Simulation summary

Formula; Space group; Case; measured; Theory; Remark; ω_max(Γ) [cm⁻¹]
WMo2Pt; Ama2; -; -; DFT (PBEsol); without LO-TO splitting; 271
ScGaAl; P-6m2; -; -; DFT (PBEsol); without LO-TO splitting; 337
CaCdAsH; P63mc; uniaxial strain ∥ [11-20]: +1.5%, transverse dimensions constant; -; r2SCAN+D3(BJ); without LO-TO splitting; 1371
α-Sn; Fd-3m; +1% biaxial strain in the (110) plane, other dimensions held; Sn (alpha-Sn, diamond structure, Fd-3m): highest zone-centre phonon 197 cm⁻¹ (film, Raman spectroscopy); GFN1-xTB (tight binding); without LO-TO splitting; 210
LaPdZnGe2; I-4m2; -; -; optB88-vdW; without LO-TO splitting; 213
CdIn2GeO6; R-3; -; -; DFT (PBEsol); "doubtful: two programs disagree under PBEsol; without LO-TO splitting"; 665
ZrHf2SSe5; P3m1; -; -; HSE06+D3(BJ); without LO-TO splitting; 319
Ba2SrAs2; P-3m1; biaxially strained by -1.5% in the (0001) plane; -; DFT (PBEsol); without LO-TO splitting; 151
B5N3PAs; Imm2; biaxially strained by +1.5% in the (100) plane; -; DFT (r2SCAN); without LO-TO splitting; 1018
Zr4SiGe; Imma; -; -; DFT (r2SCAN); without LO-TO splitting; 323
SrLaAg2Sn2; P-3m1; -; -; DFT (r2SCAN); without LO-TO splitting; 156
ordered ZnS0.5Te0.5; R3m; -; -; PET-OMAD-S (machine-learned potential); without LO-TO splitting; 324
KNa2As; Fm-3m; -; -; PET-OMat-S (machine-learned potential); without LO-TO splitting; 153
Sc2SnP; R-3m; -; -; DFT (r2SCAN); without LO-TO splitting; 359
AuGeTe4; C2/m; -; -; rev-vdW-DF2; without LO-TO splitting; 149
MgAcSiBr; R-3m; cell parameters taken from MgAcGeBr; -; HSE06+D3(BJ); without LO-TO splitting; 341
BaCaZnAs2; Cmc21; -; -; DFT (PBEsol); without LO-TO splitting; 248
post-perovskite MgGeO3; Cmcm; +1% biaxial strain in the (100) plane, other dimensions held; unstrained MgGeO3 (R-3): highest zone-centre phonon 722 cm⁻¹ (powder, Raman and infrared spectroscopy); DFT (PBEsol); without LO-TO splitting; 701
VSn2S3Se3; R3; +2.4% biaxial strain in (0001), no Poisson relaxation; -; rVV10; without LO-TO splitting; 342
NbV2C2; R-3m; -; -; DFT (r2SCAN); without LO-TO splitting; 625
GaAl2P3; P31m; -; -; DFT (PBEsol); without LO-TO splitting; 435
CsSnH; Ama2; +2.25% shear, axes [010] and [100]; -; DFT-LDA; without LO-TO splitting; 1517
ordered Mg0.8Zn0.2S0.4Se0.6; Imm2; -; -; DFT (PBEsol); without LO-TO splitting; 363
ScRhCuZn; F-43m; -; -; PET-OMAD-S (machine-learned potential); without LO-TO splitting; 252
WRu3; Pm-3m; -; -; DFT (r2SCAN); without LO-TO splitting; 191
BiAsO4 (bismuth arsenate); Pbcn; -; -; DFT (PBEsol); without LO-TO splitting; 786
ordered ZnW0.5Mo0.5N2; P-6m2; -; -; MACE-MPA-0 (machine-learned potential); without LO-TO splitting; 576
ordered Sc0.5In0.5N; Pmm2; -; -; PET-OMat-S (machine-learned potential); without LO-TO splitting; 588
W2IrNi; Pmm2; uniaxial strain ∥ [100]: +3%, transverse dimensions constant; -; DFT (r2SCAN); without LO-TO splitting; 217
ordered La3Zn2Al0.5Ga0.5; I4/mmm; -; -; DFT (PBEsol); without LO-TO splitting; 216
V6IrGe; Pm-3; -; -; PET-OMat-S (machine-learned potential); without LO-TO splitting; 310
BrF5 (bromine pentafluoride); Cmc21; at 3 GPa; -; r2SCAN+D3(BJ); without LO-TO splitting; 689